{"compound": "LaTiAl4", "space_group": "P6/mmm, #191", "system": "+1.5% uniaxial deformation along [11-20]", "method": "PET-MAD-S 1.6 (machine-learned potential)", "mean atomic volume [Å^3/atom]": 20.5}
{"compound": "MgZn5O6", "space_group": "R3, #146", "system": "biaxially strained by -2% in the (0001) plane", "method": "DFT-PBEsol", "electron effective mass m* [m_e]": 0.18}
{"compound": "Cd4SSe2Te", "space_group": "Pm", "method": "PET-MAD-S 1.6 (machine-learned potential)", "VRH shear modulus G [GPa]": 13.61, "VRH-averaged elastic modulus E [GPa]": 37.21, "Poisson's ratio (Hill)": 0.367, "polycrystalline P-wave velocity [km s⁻¹]": 3.464, "aggregate shear-wave velocity VS [km s⁻¹]": 1.585, "ΘD (elastic) [K]": 172.3}
{"compound": "Ba2CdHgO4", "space_group": "Pmn2_1, #31", "method": "MACE-MPA-0 (machine-learned potential)", "mean atomic volume [Å^3/atom]": 18.3}
{"compound": "wurtzite SiGe", "system": "biaxially strained by -0.8% in the (0001) plane", "method": "GFN1-xTB (tight binding)", "remark": "without LO-TO splitting", "highest Γ-point phonon frequency [1/cm]": 342, "lab value": "Si0.5Ge0.5 (diamond-type random alloy, Fd-3m): highest zone-centre phonon = 490 cm⁻¹ (film, 300 K, Raman scattering)"}
{"compound": "monoclinic BaBiO3", "space_group": "C2/m, #12", "system": "biaxially strained by +1.5% in the (001) plane", "method": "DFT-r2SCAN", "mean atomic volume [Å^3/atom]": 16.9, "lab value": "unstrained BaBiO3 (C2/m): volume = 16.35 Å³/atom (diffraction)"}
{"compound": "Sr2SnNbO6", "space_group": "Pmm2", "method": "DFT-PBEsol", "ΔHf [eV/atom]": -2.61}
{"compound": "AuS", "space_group": "F-43m", "method": "PW91", "mean atomic volume [Å^3/atom]": 23.0}
{"compound": "Si8C5Ge3", "space_group": "Pm, #6", "method": "SevenNet-l3i5 (machine-learned potential)", "ΔHf [eV/atom]": 0.25}
{"compound": "Ti2NbMoS8", "space_group": "C2/m, #12", "method": "DFT-PBEsol", "theoretical density [g cm⁻³]": 4.152, "mean nearest-neighbour distance [Å]": 2.411, "cell length a [Å]": 11.43, "b [Å]": 6.867, "lattice parameter c [Å]": 6.625, "conventional unit cell angle β [°]": 123.7}
{"compound": "Co3NiSi8", "space_group": "C2/m, #12", "system": "uniaxial ε_[100] = +2%, ε⊥ = 0", "method": "DFT (LDA)", "computed band gap [eV]": 0.00}
{"compound": "Pd3Fe2PtO8", "space_group": "P-1, #2", "method": "PBE+U", "mean atomic volume [Å^3/atom]": 11.6}
{"compound": "cubic perovskite PbSnO3", "system": "external pressure of 3 GPa", "method": "DFT (LDA)", "remark": "doubtful", "mh* (harmonic average over directions) [m_e]": 1.385}
{"compound": "ZrTiSn2", "space_group": "Pmn2_1, #31", "method": "DFT-PBEsol", "density of states N(E) averaged over approximately EF ± 0.2 eV [states/eV per atom]": 0.388}
{"compound": "TaW3Mo2", "space_group": "Cm, #8", "system": "-2% uniaxial deformation along [010]", "method": "DFT-r2SCAN", "cell length a [Å]": 9.618, "b [Å]": 4.423, "lattice parameter c [Å]": 5.545, "theoretical density [g cm⁻³]": 15.95, "mean nearest-neighbour distance [Å]": 2.721, "minimum first-shell distance around Mo [Å]": 2.723}
{"compound": "HfSnO4", "space_group": "P-4m2, #115", "method": "PET-OMat-S (machine-learned potential)", "mean atomic volume [Å^3/atom]": 11.7}